First-principles data

| Formula | Space group | Case | experiment | Method | Remark | Result |
|---|---|---|---|---|---|---|
| Sc₃Cu₂Zn | P4/mmm, No. 123 | +1% uniaxial deformation along [110], cell otherwise fixed | - | HSE06 | - | lowest optical phonon at the zone centre (negative if imaginary) 101.3 cm⁻¹ |
| Ti4Ni4In2BiSb | I-4 | -0.5% biaxial strain in the (001) plane | - | CHGNet 0.3.0 (machine-learned potential) | - | volume 17.8 Å³/atom |
| KNa₂Au₃SbP | R3m, No. 160 | - | - | HSE06 | - | energy of formation -0.46 eV/atom |
| monoclinic tungstic oxide | P2₁/c, No. 14 | uniaxial strain ∥ [100]: -2% | - | PET-OMat-S (machine-learned potential) | doubtful | energy relative to the unstrained cell 2.648 meV/atom; uniaxial stress, positive in tension -2.905 GPa |
| ZnGaSbS | Cm, No. 8 | - | - | PBEsol | - | highest zone-centre vibration of the computed cell 308.3 cm⁻¹ |
| CaIrGaSi | R3m | on the lattice of CaIrGaAl | - | HSE06 | - | density of states within about 0.2 eV of the Fermi level 0.375 states/eV per atom; mean Fermi velocity 7.517 10⁵ m/s |
| CaSc₂O₄ (calcium scandium oxide) | P2₁/m, No. 11 | - | CaSc2O4 (Pnma): volume 12.20 Å³/atom (diffraction) | PBEsol | - | volume 12.8 Å³/atom |
| AuSnSb | F-43m | - | - | rSCAN | doubtful | density of states within about 0.2 eV of the Fermi level 0.328 states/eV per atom |
| tetragonal SrTiO3 | I4/mcm | - | - | r²SCAN | doubtful: two programs disagree under PBEsol | lowest optical phonon at the zone centre (negative if imaginary) -86.05 cm⁻¹ |
| Mg3Hg4S5Se2 | R3m | - | - | PET-OMAD-S (machine-learned potential) | - | energy of formation -0.66 eV/atom |
| tungstenite (tungsten disulphide) | P6₃/mmc, No. 194 | - | highest zone-centre phonon 438.3 cm⁻¹ (powder, 300 K, infrared reflectance) | rev-vdW-DF2 | without LO-TO splitting | top optical phonon 433 cm-1 |
| chalcopyrite AgAlS2 | I-42d | - | band gap 3.19 eV (the energy of the direct band-edge exciton, at 300 K, by thermoreflectance spectroscopy, on a single crystal) | HSE06 | - | computed band gap 3.14 eV |